Q: What does GW (G₀W₀@PBE) give for ordered In0.5Al0.5N [P3m1, trigonal] (biaxial ε∥ = -1.5%, (0001) plane)?
A: The calculated minimum vertical band gap is 1.963 eV.
In the lab, In0.5Al0.5N (alloy, wurtzite, P63mc) shows an optical gap of 2.56 eV (film, sputtered on sapphire, degenerate n-type 10^20-10^21 cm-3, Burstein-Moss shifted).

Task: estimate the CHGNet 0.3.0 (machine-learned potential) result for ordered Ga0.25Al0.75As [Amm2, orthorhombic] (uniaxially strained by -1.5% along [100]).
Answer: average volume per atom 23.5 A^3/atom

Q: What does rigid-ion Morse (force field) give for Fe2O3 [R-3c]?
A: The average volume per atom is 9.5 A^3/atom.
As measured, Fe2O3 (C2/c) has a volume of 10.07 Å³/atom (293 K, diffraction).

Task: estimate the DFT (LDA) result for Cu2P2Se7 [C2/m, monoclinic] (remark: doubtful: it includes the strain energy of another functional's geometry).
Answer: formation energy per atom 0.11 eV/atom

Q: What does optB88-vdW give for MgSnO2 [P21/m]?
A: The calculated minimum vertical band gap is 2.429 eV.

Task: estimate the LAK result for BiMn2VO7 [Cm, monoclinic] (+2% biaxial strain in (001), no Poisson relaxation).
Answer: electron band mass 0.95 m0

Q: What does SevenNet-0 (machine-learned potential) give for Au2AgSn2 [I41/amd, tetragonal]?
A: The average volume per atom is 23.4 A^3/atom.

Q: What does DFT (LDA) give for Mn2GaAlGe2 [P4mm] (-2.4% biaxial strain in the (110) plane) (remark: doubtful: it includes the strain energy of another functional's geometry)?
A: The strain energy Es is -3.204 meV/atom.

Task: estimate the DFT (PBE) result for W3FeB8 [P3m1].
Answer: net magnetization 0.11 μ_B/atom

Q: What does DFT (PBEsol) give for CaBAs [C2/m, monoclinic] (biaxial ε∥ = -1.2%, (001) plane)?
A: The electronic density of states near the Fermi level (within about 0.2 eV) is 0.713 states/eV per atom, the strain energy Es is 1.861 meV/atom and the mean biaxial stress (tension positive) is -1.159 GPa.

Q: What does DFT (LDA) give for cubic ZrC (under an applied pressure of 15 GPa)?
A: The average volume per atom is 11.8 A^3/atom.
Experimentally, ZrC (Fm-3m) at ambient pressure has a volume of 12.98 Å³/atom (298 K, diffraction).

Task: estimate the SevenNet-l3i5 (machine-learned potential) result for NaSn2AsBr2 [P-6m2, hexagonal].
Answer: average volume per atom 29.9 A^3/atom

Task: estimate the DFT (PBE) result for AgAlTe2 [P-3m1, trigonal] (+3% biaxial strain in (0001), no Poisson relaxation).
Answer: lowest optical phonon frequency at Γ (imaginary shown as negative) 18.68 1/cm

Q: What does PET-OMat-S (machine-learned potential) give for Sr2HfTaO6 [P4/mmm, tetragonal] ([001], [110] shear strain component = +2.25%)?
A: The strain energy Es is 1.233 meV/atom and the shear stress τ is 1.277 GPa.

Task: estimate the PW91 result for InF3 [Fm-3m, cubic] (lattice parameters set to BiF3 values).
Answer: electronic density of states near the Fermi level (within about 0.2 eV) 0.049 states/eV per atom

Task: estimate the DFT (PBE) result for SrHfH6 [R-3m, rhombohedral].
Answer: average volume per atom 8.4 A^3/atom

Q: What does PET-OMat-S (machine-learned potential) give for GeC [P-6m2, hexagonal]?
A: The energy per atom referenced to the Cm structure is 876.9 meV/atom.

Q: What does DFT (PBE) give for MnTiO3-II (biaxial ε∥ = +1.5%, (0001) plane)?
A: The average volume per atom is 11.0 A^3/atom.
As measured, unstrained MnTiO3 (R-3) has a volume of 10.89 Å³/atom (diffraction).

Task: estimate the DFT (PBE) result for Pt3PdGe4 [Pm] (-1% uniaxial strain along [010]).
Answer: average volume per atom 16.8 A^3/atom

Q: What does PET-MAD-S 1.6+D3(BJ) (machine-learned potential) give for ordered W0.25Mo0.75S1.25Se0.75 [Cm, monoclinic]?
A: The average volume per atom is 18.8 A^3/atom.

Q: What does SevenNet-l3i5+D3(BJ) (machine-learned potential) give for In6WO12 [R-3, rhombohedral] (+1% uniaxial deformation along [1-100], cell otherwise fixed)?
A: The strain energy Es is 0.876 meV/atom and the uniaxial stress (tension positive) is 2.195 GPa.

Q: What does MACE-MPA-0 (machine-learned potential) give for LiCuSi2 [Cmcm, orthorhombic]?
A: The K0 is 68 GPa.

Task: estimate the PW91 result for AuCu3Sn4 [P2/m].
Answer: electronic density of states near the Fermi level (within about 0.2 eV) 0.345 states/eV per atom

Q: What does DFT (PBE) give for an ultrathin sheet of ordered Hf0.5Ti0.5SSe (εxx = +1.5%, other strain components zero, x ∥ shortest lattice vector) (remark: doubtful)?
A: The E_vac − E_CBM is 5.51 eV.

Task: estimate the hybrid DFT (HSE06) result for InScNP [P3m1, trigonal] (biaxial ε∥ = +2.25%, (0001) plane).
Answer: calculated energy gap 1.80 eV

Q: What does CHGNet 0.3.0 (machine-learned potential) give for InN?
A: The Hill-averaged shear modulus GH is 29.68 GPa, the isotropic Young's modulus in the Voigt–Reuss–Hill (VRH) scheme is 80.57 GPa, the elastic constant C11 is 142.8 GPa, the elastic constant C12 is 74.76 GPa, the elastic constant C13 is 66.97 GPa and the elastic constant C33 is 142.7 GPa.
In the lab, it shows a C12 of 104 GPa (298 K). In the lab, InN (P63mc) shows a C11 of 225 GPa (film, grazing-incidence inelastic x-ray scattering), a C13 of 108 GPa (film, grazing-incidence inelastic x-ray scattering) and a C33 of 265 GPa (film, grazing-incidence inelastic x-ray scattering).

Q: What does DFT (PBE) give for Rh2Cu [I4/mcm, tetragonal]?
A: The average volume per atom is 13.9 A^3/atom.

Q: What does RPBE give for zinc-blende Si0.5Ge0.5?
A: The average volume per atom is 22.9 A^3/atom.

Task: estimate the AM05 result for Na3BN2 [P21/c, monoclinic] (biaxial ε∥ = +1.6%, (100) plane).
Answer: electron band mass 0.46 m0

Q: What does DFT (PBEsol) give for w-BN [P63mc, hexagonal] (biaxial ε∥ = +2%, (10-10) plane)?
A: The lowest optical phonon frequency at Γ (imaginary shown as negative) is 463.1 1/cm.

Q: What does DFT (PBEsol) give for CdMnS2 [R3m] (remark: not the ground state)?
A: The directionally averaged hole effective mass (harmonic mean) is 0.231 m0 and the max. atomic spin moment ms is 4.281 Bohr magnetons.

Q: What does DFT (PBE) give for Li4CaB2O6 [Pnnm, orthorhombic] (biaxial ε∥ = -1.5%, (100) plane)?
A: The electron band mass is 0.62 m0.